Calculated properties

MgCdSTe [P3m1], +1% biaxial strain in the (0001) plane / DFT (PBE) / energy relative to the unstrained cell: 1.112 meV/atom / mean in-plane stress, positive in tension: 0.685 GPa
fct CoPt, ferromagnetic / DFT (PBEsol) / volume: 13 Å³/atom; vs lab value: CoPt (P4/mmm): volume = 13.34 Å³/atom (diffraction)
In2GaAlO6 [P-6m2], +2% biaxial strain in the (0001) plane / DFT (PBE) / volume: 12 Å³/atom
rutile MgF₂ [P4₂/mnm, no. 136] / PET-OMat-S (machine-learned potential) / volume: 11 Å³/atom; vs lab value: volume = 10.87 Å³/atom (diffraction)
cubic Rb₂Te / HSE03 / calculated smallest direct gap: 2.784 eV
In₂SeS [P2₁/m, no. 11] / PBE+D3(BJ) / volume: 25 Å³/atom
Cd₄SSeTe₂ [C2/m, no. 12] / MACE-MPA-0 (machine-learned potential) / shear modulus (Hill average): 19.16 GPa / Young's modulus (Hill average): 50.59 GPa
hcp Co [P63/mmc] / DFT (PBE) / density of states within about 0.2 eV of the Fermi level: 0.839 states/eV per atom / spin polarisation near the Fermi level: -62.18 % / largest spin moment on one atom: 1.656 μB; vs lab value: ordered moment = 1.71 μB (powder, for Co)
Cs₂ClBr [C2/m, no. 12], (001) biaxial strain, ε = +1.6% / DFT (PBE) / energy relative to the unstrained cell: 1.300 meV/atom / mean in-plane stress, positive in tension: 0.306 GPa
Cu₂ClI [P3m1, no. 156] / LDA (VWN) / mean electron effective mass: 0.17 m_e
LaY₅Al₂O₁₂ [Cm, no. 8], under +3.38% shear between [001] and [010] / DFT-LDA (remark: doubtful) / hole mass (harmonic mean over directions): 1.910 m_e
ReMo₃S₈ [Imm2, no. 44] / GFN1-xTB (tight binding) (remark: doubtful: it relaxed to a cell whose proportions differ from the given one's by over 8%) / volume: 18 Å³/atom
maricite NaMnPO4 [Pnma], -0.5% biaxial strain in the (100) plane / r2SCAN+rVV10 (remark: not the ground state) / largest spin moment on one atom: 4.189 μB
Ta₂NbWRu₄ [P4mm, no. 99], pressure: 8 GPa / r2SCAN meta-GGA / change in volume: -2.885 %
cassiterite (SnO₂) / DFT (PBEsol) / lowest optical phonon at the zone centre (negative if imaginary): 103.2 cm⁻¹
Sr₂SnTiO₆ [P4/mmm, no. 123] / r2SCAN meta-GGA / formation energy: -2.9 eV/atom